With hybrid DFT (HSE06), we obtain for sodium fluoride (NaF) (#160) a ΔH$_{f}$ of -2.79 eV/atom. Measurements on NaF (Fm-3m) find a formation enthalpy of -575.4 kJ/mol (298 K, NIST-JANAF thermochemical tables).
With DFT (r2SCAN), we obtain for CrCo$_{2}$AgSe$_{4}$ (#12) a ΔH$_{f}$ of -0.41 eV/atom.
With r2SCAN+U, we obtain for MnF3 (Pnma) a ΔH$_{f}$ of -2.77 eV/atom. Experimentally, MnF3 (C2/c) has a formation enthalpy of -256 kcal/mol, or -2.78 eV/atom (298 K, mass spectrometry and calorimetry).
With hybrid DFT (HSE06), we obtain for SmNaO$_{2}$ (#15) a ΔH$_{f}$ of -2.77 eV/atom.
Calculations on lead nickelate (PbNiO$_{3}$) (#161) with r2SCAN+rVV10 yield a ΔH$_{f}$ of -1.14 eV/atom.
With DFT (r2SCAN), we obtain for U$_{3}$Si$_{5}$B$_{7}$ (#6) a ΔH$_{f}$ of -0.24 eV/atom.
Calculations on PdRb$_{2}$As$_{2}$ (#63) with DFT (PBE) yield a ΔH$_{f}$ of -0.51 eV/atom.
Calculations on Al$_{3}$O$_{4}$F (#9) with r2SCAN+rVV10 yield a ΔH$_{f}$ of -3.38 eV/atom.
With DFT (r2SCAN), we obtain for germanium nitride (Ge$_{3}$N$_{4}$) (#215) a ΔH$_{f}$ of 0.02 eV/atom. In experiments on Ge3N4 (phase not stated), the formation enthalpy is -15.7 kcal/mol (298 K).
With DFT (r2SCAN), we obtain for Cr$_{2}$ZnF$_{6}$ (#14) a ΔH$_{f}$ of -2.64 eV/atom.
Calculations on WCoSn (F-43m) with DFT (r2SCAN) yield a ΔH$_{f}$ of 0.39 eV/atom.
With DFT (r2SCAN), we obtain for cubic strontium zirconate a ΔH$_{f}$ of -3.55 eV/atom. In experiments on SrZrO3 (Pnma), the formation enthalpy is -1767.3 kJ/mol (298 K).
Calculations on Bi$_{2}$OSe$_{2}$ (#129) with vdW-DF-cx yield a ΔH$_{f}$ of -0.68 eV/atom.
With DFT (r2SCAN), we obtain for AgTcO4 (I41/amd) a ΔH$_{f}$ of -1.19 eV/atom.
With DFT (r2SCAN), we obtain for FeNi3Be4 (P4/mmm) a ΔH$_{f}$ of -0.34 eV/atom.
With DFT (PBE), we obtain for BaIrP (P213) a ΔH$_{f}$ of -0.95 eV/atom.
Calculations on Sr2FeMoO6 (I4/mmm) with r2SCAN+U yield a ΔH$_{f}$ of -2.54 eV/atom.
Calculations on Nd3CoNi2Ga3 (P-62m, No. 189) with DFT (PBE) yield a ΔH$_{f}$ of -0.48 eV/atom.
With DFT (PBE), we obtain for TiCs$_{4}$Te$_{4}$ (#114) a ΔH$_{f}$ of -1.00 eV/atom.
With r2SCAN+rVV10, we obtain for Zn$_{2}$Mn$_{2}$RbAs$_{3}$ (#166) a ΔH$_{f}$ of -0.47 eV/atom.
With DFT (r2SCAN), we obtain for Ru$_{3}$Y$_{2}$Ge$_{5}$ (#72) a ΔH$_{f}$ of -0.68 eV/atom.
Calculations on FeNiSb2 (P-3m1) with r2SCAN+rVV10 yield a ΔH$_{f}$ of -0.06 eV/atom.
With DFT (r2SCAN), we obtain for Ti$_{2}$CdSe$_{4}$ (#227) a ΔH$_{f}$ of -1.14 eV/atom.
Calculations on AlMn$_{4}$V$_{2}$Si (#123) with DFT (r2SCAN) yield a ΔH$_{f}$ of -0.36 eV/atom.